r2SCAN predicts that the (150) surface of Hf3ZnO (space group Cmcm) has a surface energy σ of 1.83 J m-2.

r2SCAN+rVV10 gives Li2Mg5In2O9 (space group C2/m, #12) an average volume per atom of 9.8 A^3/atom.

When PbSe (Fm-3m) is measured, the volume is 28.71 Å³/atom (diffraction). vdW-DF-cx gives PbSe (space group Cmcm) an average volume per atom of 27.9 A^3/atom.

r2SCAN predicts that TaFeAl (space group Imma, #74) has a site magnetic moment (max.) of 2.25 Bohr magnetons, a magnetic polarization J of 0.00 T, an absolute value of the spin polarization at EF of 0.00 % and an energy advantage of parallel spin alignment over the best alternative arrangement of -17 meV per magnetic atom.

HSE06 predicts that GaTiO3F (space group P4_2/m, #84) has a theoretical E_gap of 3.93 eV.

Experimentally, Na3As (P63/mmc) has a volume of 25.17 Å³/atom (diffraction). r2SCAN+rVV10 predicts that Na3As (space group Fm-3m, #225) has an average volume per atom of 21.9 A^3/atom.

r2SCAN gives BePtBr6 (space group Ibam, #72) an average volume per atom of 33.2 A^3/atom.

r2SCAN gives a neutral manganese-site vacancy (VMn) in MnPt5 (space group Cmmm, #65) (Mn-rich conditions) an E_form of 2.76 eV.